Simulation summary

Calculations on the Ga_Mn defect in a sheet of calcium manganese chloride CaMnCl4 (substituted fraction x = 1/6) with DFT-LDA yield a calculated widest band gap in the vicinity of the Fermi level of 1.297 eV and a calculated electronic gap between occupied and empty levels of 0.134 eV. With TASK, we obtain for Ru substituting for Ta (6-fold site) in LiSrHTa2O7 [Ama2] (25% Ru) (remark: doubtful) a calculated widest band gap in the vicinity of the Fermi level of 0.225 eV. Calculations on the V_Ge^0 defect in orthorhombic Sr2GeTe4 [Ama2] (supercell of 28 atoms) with HSE06 hybrid DFT yield a calculated widest band gap in the vicinity of the Fermi level of 0.835 eV and a calculated electronic gap between occupied and empty levels of 0.835 eV. With HSE06 hybrid DFT, we obtain for the V_O^0 defect (site 5 of 5) in a sheet of B2S2O9 (supercell of 52 atoms) a calculated widest band gap in the vicinity of the Fermi level of 7.747 eV and a calculated electronic gap between occupied and empty levels of 7.747 eV. With GGA-PBEsol, we obtain for the Br_I defect in a sheet of CaTlTeI (substituted fraction x = 1/9) a calculated widest band gap in the vicinity of the Fermi level of 2.429 eV and a calculated electronic gap between occupied and empty levels of 2.429 eV. With r2SCAN meta-GGA, we obtain for the In_Al^0 defect (site 2 of 2) in rhombohedral ordered In0.5Al0.5N [R3m] (supercell of 32 atoms) a calculated widest band gap in the vicinity of the Fermi level of 0.880 eV and a calculated electronic gap between occupied and empty levels of 0.880 eV. In experiments on In0.5Al0.5N (alloy, wurtzite, P63mc), the optical gap is 2.56 eV (film, sputtered on sapphire, degenerate n-type 10^20-10^21 cm-3, Burstein-Moss shifted). With HSE06 hybrid DFT, we obtain for monoclinic indium gallium aluminum antimonide In4Ga3AlSb8 [Pm] a calculated widest band gap in the vicinity of the Fermi level of 0.447 eV and a calculated electronic gap between occupied and empty levels of 0.447 eV. With GW (G0W0 from r²SCAN), we obtain for the Cl_F defect in cubic hafnium vanadium fluoride HfVF6 [Fm-3m] (with 16.7% chlorine) a calculated widest band gap in the vicinity of the Fermi level of 4.882 eV and a calculated electronic gap between occupied and empty levels of 4.882 eV. With HISS, we obtain for the Zn_Sc^0 defect in cubic scandium cadmium zinc oxide Sc4CdZnO8 [F-43m] (supercell of 28 atoms) a calculated widest band gap in the vicinity of the Fermi level of 4.413 eV, a calculated electronic gap between occupied and empty levels of 0.084 eV, a total spin moment per cell of 1 μB and a maximum local spin moment of 0.260 μB. Calculations on Se substituting for Cl (site 1 of 2) in Na2CdSnCl6 [R3] (1 in 24) with ωB97X (remark: doubtful) yield a calculated widest band gap in the vicinity of the Fermi level of 5.587 eV. With r²SCAN0, we obtain for monoclinic CuH6N2Br [C2/c] a calculated widest band gap in the vicinity of the Fermi level of 4.433 eV and a calculated electronic gap between occupied and empty levels of 4.433 eV. With HISS, we obtain for the C_N defect (4-fold site) in monoclinic LaTaN2O [P21/m] (substituted fraction x = 1/12) a calculated widest band gap in the vicinity of the Fermi level of 2.165 eV, a calculated electronic gap between occupied and empty levels of 2.165 eV, a total spin moment per cell of 1 μB and a maximum local spin moment of 0.511 μB. As measured, undoped LaTaN2O (perovskite) has an optical gap of 2.0 eV (powder, 298 K, diffuse reflectance onset). Calculations on the Ir_Te defect in β-TeO3 (substituted fraction x = 1/8) with r²SCANh yield a calculated widest band gap in the vicinity of the Fermi level of 1.535 eV, a calculated electronic gap between occupied and empty levels of 1.535 eV, a total spin moment per cell of 3 μB and a maximum local spin moment of 1.496 μB. As measured, undoped TeO3 (VF3-type rhombohedral (phase I, beta-TeO3), R-3c) has a band gap of 3.25 eV (powder). With HISS, we obtain for the Hg_Ga defect in tetragonal Ga2S2Se [I41md] (substituted fraction x = 1/12) a calculated widest band gap in the vicinity of the Fermi level of 2.764 eV, a calculated electronic gap between occupied and empty levels of 0.500 eV, a total spin moment per cell of 1 μB and a maximum local spin moment of 0.505 μB. With r²SCAN+D3(BJ)-ATM, we obtain for chalcopyrite AgAlTe2 a calculated widest band gap in the vicinity of the Fermi level of 1.691 eV and a calculated electronic gap between occupied and empty levels of 1.691 eV. Experimentally, it has a band gap of 2.27 eV (chalcopyrite, 300 K). With HSE06 hybrid DFT, we obtain for the Zr_Ti defect in orthorhombic lead titanium tin oxide PbTi2SnO6 [Amm2] (substituted fraction x = 1/8) a calculated widest band gap in the vicinity of the Fermi level of 2.693 eV and a calculated electronic gap between occupied and empty levels of 2.693 eV. With PBE0, we obtain for In substituting for Hf (site 2 of 4) in Hf4SnS3Se7 [P3m1] (1 in 12) (remark: doubtful: a missing or small moment may come from starting with too little spin, or none) a calculated widest band gap in the vicinity of the Fermi level of 1.174 eV, a calculated electronic gap between occupied and empty levels of 0.000 eV, a total spin moment per cell of 0.000 μB and a maximum local spin moment of 0.000 μB. With DD-r²SCANH, we obtain for the F_O defect (6-fold site) in cubic calcium platinum oxide Ca6PtO8 [Fm-3m] (substituted fraction x = 1/32) a calculated widest band gap in the vicinity of the Fermi level of 2.983 eV, a total spin moment per cell of 1 μB and a maximum local spin moment of 0.160 μB. With HSE06 hybrid DFT, we obtain for the cadmium telluride CdTe a calculated widest band gap in the vicinity of the Fermi level of 1.575 eV and a calculated electronic gap between occupied and empty levels of 1.575 eV. As measured, CdTe (F-43m) has a band gap of 1.43 eV (zincblende, 298 K). Calculations on the V_Li^0 defect in monoclinic lithium yttrium tungsten oxide LiYW2O8 [P2/c] (supercell of 48 atoms) with HSE06 hybrid DFT yield a calculated widest band gap in the vicinity of the Fermi level of 4.237 eV, a calculated electronic gap between occupied and empty levels of 0.000 eV, a total spin moment per cell of 1 μB and a maximum local spin moment of 0.279 μB. With HSE06 hybrid DFT, we obtain for the V_N^0 defect (next to 2 Li, 2 Nb and 2 Sc) in orthorhombic lithium scandium niobium nitride LiSc2NbN4 [Fmm2] (supercell of 32 atoms) a calculated widest band gap in the vicinity of the Fermi level of 0.859 eV, a calculated electronic gap between occupied and empty levels of 0.000 eV, a total spin moment per cell of 1 μB and a maximum local spin moment of 0.035 μB. Calculations on the Sb_Si defect (site 12 of 14) in rhombohedral ordered Ge0.125Si0.875 [R3m] (substituted fraction x = 1/42) with HSE06 hybrid DFT yield a calculated widest band gap in the vicinity of the Fermi level of 0.966 eV and a calculated electronic gap between occupied and empty levels of 0.000 eV. With HSE06 hybrid DFT, we obtain for tetragonal Cs-Sr-Mg-Bi compound Cs2SrMgBi2 [P-4m2] a calculated widest band gap in the vicinity of the Fermi level of 1.067 eV and a calculated electronic gap between occupied and empty levels of 1.067 eV. With GGA-PBEsol, we obtain for the Hg_Na defect in monoclinic cesium sodium lithium arsenide Cs2NaLi3As2 [Pm] (substituted fraction x = 1/4) a calculated widest band gap in the vicinity of the Fermi level of 0.340 eV and a calculated electronic gap between occupied and empty levels of 0.000 eV.